## monoclinic ZnCN₂ (C2, monoclinic), As_N center, 1 of 16 replaced
HSE06 results
calculated widest DOS gap near the Fermi level EF: 3.822 eV
calculated energy of the lowest unoccupied state relative to the highest occupied state: 3.822 eV
expt.: undoped ZnCN2 (I-42d): band gap = 4.32 eV (indirect gap)

## monoclinic Sr₂ZrSnO₆ (P2₁/c, monoclinic), Bi_Sn center, 1 of 4 replaced
DD-PBE0 results
calculated widest DOS gap near the Fermi level EF: 2.306 eV
calculated energy of the lowest unoccupied state relative to the highest occupied state: 0.000 eV

## tetragonal BaPdAlSi₂(100) surface (I4̄m2, tetragonal), slab thickness = 6.4 Å
LDA results
remark: doubtful: it includes the strain energy of another functional's geometry
specific surface energy: 1.21 J/m^2

## monoclinic La₃YSc₂O₉ (Cm, monoclinic), N_O center (site 3 of 9), 1 of 27 replaced
r2SCAN results
lattice constant a: 13.09 angstrom
b lattice parameter: 3.885 angstrom
c-axis length: 9.610 angstrom
mean dopant-site bond length (CN = 7): 2.590 angstrom
volumetric strain based on volume per atom: 0.154 %

## FeCo5 (P-3m1), (10-10) surface, 13.6 Å film
EAM (force field) results
remark: doubtful: the cells may differ in a second way, such as a distortion that only some of them made, so their differences needn't come from the stated change
specific surface energy: 2.17 J/m^2

## monoclinic GeSi₅ (P2₁/m, monoclinic)
SevenNet-0 (machine-learned potential) results
formation energy per atom: -0.01 eV per atom

## monoclinic AlPS₄ (C2/m, monoclinic), 2D sheet, 2 ML
HLE16 results
directional harmonic mean hole mass ⟨1/mh*⟩⁻¹: 1.477 m₀

## orthorhombic Zr₂Al₃ (Fdd2, orthorhombic)
r2SCAN results
atomic volume: 18.6 A^3/atom

## hexagonal Ca₂Au₃Bi (P6/mmm, hexagonal)
HSE06 results
formation energy per atom: -0.64 eV per atom

## monoclinic In₂Te(100) surface (C2/m, monoclinic), slab thickness = 12.5 Å
r2SCAN results
WF: 4.06 eV

## trigonal TlCrVI₆(112̄0) surface (P312, trigonal), slab thickness = 10.6 Å
MACE-MPA-0 (machine-learned potential) results
specific surface energy: 0.13 J/m^2

## trigonal NiZn₂Al₆ (P31m, trigonal)
r2SCAN+rVV10 results
density of states N(E) averaged over approximately EF ± 0.4 eV: 0.282 states/eV per atom